Simulation summary

tetragonal Ba₂TcSe₄ (barium technetium selenide) (I4/mmm), +2.4% (100) biaxial strain; PBEsol; calculated band gap 0.00 eV
ZrPtS4 (P2/m); HSE06+D3; calculated band gap 1.46 eV
tetragonal Pt-Ti-Al compound Pt₂Ti₃Al₅ (P4/mmm); mBEEF; calculated band gap 0.00 eV
Ta2O5 (Cmmm), started as Cmmm; LDA; calculated band gap 2.09 eV [lab value: Ta2O5 (phase not stated): band gap = 4.0 eV (approximate)]
orthorhombic Ag₂GeS₃ (Cmc2₁); SCAN0; calculated band gap 2.55 eV [lab value: band gap = 2.04 eV (powder, UV-vis diffuse reflectance)]
Sr10N4SeS3 (P1); HSE12s+SOC; calculated band gap 1.65 eV
monoclinic InAlSe₂ (indium aluminum selenide) (Cm); sX-LDA; calculated band gap 1.02 eV
trigonal TiNb₃S₄Se₄ (P3m1), at 6 GPa; HISS; calculated band gap 0.00 eV
monoclinic In₅GaP₃As₃ (Cm); mBJ; calculated band gap 1.10 eV
trigonal Hg₅Se₄Te (P3m1); BEEF-vdW; calculated band gap 0.00 eV
hexagonal Re-Co-Ni compound Re₆CoNi (P6̄m2), constrained to the Cu₆CoNi lattice; SCAN; calculated band gap 0.00 eV
Ta5S8 (C2/m), at 6 GPa; LDA; calculated band gap 0.00 eV
rhombohedral CaAlBSnO₆ (R3); r2SCANh; calculated band gap 4.55 eV
orthorhombic V-Nb-W-Ag compound V₃NbW₂Ag₂ (Pmm2), at 3 GPa; SOGGA; calculated band gap 0.00 eV
FeCoPd4Cu10 (C2/m), on the lattice of FeCoPd4Ni10; HSE06; calculated band gap 0.00 eV
Li2SrGeS3Se (Cm), on the lattice of Li2BaGeS3Se; r²SCAN; calculated band gap 2.37 eV
orthorhombic Ir-Co-Pt compound IrCo₅Pt₂ (Amm2); r²SCAN; calculated band gap 0.00 eV
tetragonal Fe-Pd compound FePd₈ (I4/mmm); r²SCAN; calculated band gap 0.00 eV
rhombohedral Nb-Co-Ni-Ag compound NbCo₃NiAg (R3m), at 6 GPa; PBEsol; calculated band gap 0.00 eV
hcp In (P6₃/mmc); r²SCAN; calculated band gap 0.00 eV [lab value: In (phase not stated): band gap = 0 eV (a metal, no gap)]
hexagonal Ni-Cu-In compound NiCuIn₂ (P6̄m2); HSE06; calculated band gap 0.00 eV
hexagonal LuNi₃Si₂ (lutetium nickel silicide) (P6/mmm), +1% (0001) biaxial strain; MGGAC; calculated band gap 0.00 eV
trigonal Ba₂AlGaSn₂H₂ (P3m1), +0.75% uniaxial deformation along [0001]; HSE06; calculated band gap 0.99 eV
trigonal Mo₄Al₂CN (P3̄1m); r²SCAN; calculated band gap 0.00 eV
monoclinic In₂Al₂BP₅ (Cm); evGW0@r2SCAN; calculated band gap 1.54 eV
rhombohedral LiYTi₂O₆ (lithium yttrium titanium oxide) (R3); DD-RSH-CAM; calculated band gap 5.95 eV
tetragonal Ta-Mn-Ni-Rh compound TaMnNiRh (I4̄m2), +0.75% uniaxial deformation along [001]; HSE06 (remark: doubtful: it relaxed to a cell whose proportions differ from the given one's by over 8%); calculated band gap 0.00 eV
orthorhombic OF₂ (Pnma), at 2 GPa; HSE06+D3(BJ); calculated band gap 5.15 eV
monoclinic Cu₃PSSe₃ (Cm); TASK; calculated band gap 0.54 eV
Mn3ZnSeTe3 (P3m1); MS2; calculated band gap 0.33 eV
trigonal Nb₃WAl₂B₂ (niobium tungsten aluminum boride) (P3m1); PBEsol+DMFT; calculated band gap 0.00 eV
monoclinic ScVTa₂O₈ (scandium vanadium tantalum oxide) (P2); PBEsol+DMFT; calculated band gap 1.36 eV